Calculated properties

- MnFeSbO₆ (Pmn2₁): r2SCAN+U maximum atomic magnetic moment μ_max 3.98 Bohr magnetons, magnetisation μ_0M 0.00 T, energy gain of the FM state over the most stable alternative spin configuration -40 meV per magnetic atom
- Ra₅Pb₂Po₂Te₂ (R3̄m): r²SCAN (remark: without spin-orbit coupling) computed band gap E_g 0.0 eV
- Ti3Nb2Mn5 (R-3m): r²SCAN formation energy per atom -0.1 eV atom⁻¹
- ilmenite-type NiMnO₃, start: HSE06: G0W0 from HSE06 G0W0 quasiparticle band gap with an HSE06 starting point 3.48 eV, smallest direct QP gap between same-spin bands from one-shot GW on HSE06 3.57 eV, exchange splitting of the conduction band minimum from G0W0 on top of HSE06 0.25 eV, valence band edge spin splitting (HSE06+G0W0) 0.09 eV; vs expt.: NiMnO3 (rhombohedral, R-3): band gap 2.2 eV (nanostructure, UV-visible absorption)
- NbPd₃Te₃ (P2₁/m): r2SCAN+rVV10 magnetization M 0.0 μB/atom
- Sc₂CrN₃ (P3̄m1), compare: elements: GGA-PBEsol PBEsol band gap 0.74 eV
- AgO (silver(I,III) oxide) (P2₁/c): r²SCAN computed band gap E_g 0.2 eV; vs expt.: band gap 1.0 eV (lower end of a quoted experimental range)
- CaAl₂HfO₆ (C2/c): r²SCAN magnetization M 0.0 μB/atom
- NiFe2SiO6 (P2/c): r2SCAN+U magnetization M 0.2 μB/atom
- LaMn₂Si₂(103) (I4/mmm): r²SCAN vacuum work function 3.5 eV
- NiHf2O6 (Pbcn): r2SCAN+U atomic volume 11 A^3/atom
- LaCoC (P4₂/mmc): anisotropic Eliashberg theory in PBEsol anisotropic Eliashberg T_c 0.1 K